DFT results

Formula	Space group	System	Theory	Remark	Cell volume per atom [Å³/atom]	lab value
InTe	C2/m	-	PET-MAD-S 1.6+D3(BJ) (machine-learned potential)	doubtful: it relaxed to a cell whose proportions differ from the given one's by over 8%	32.4	InTe (Fm-3m): volume = 29.22 Å³/atom (diffraction)
HfRbCsF6	P3m1	uniaxially strained by +2% along [11-20]	MACE-MPA-0 (machine-learned potential)	-	20.1	-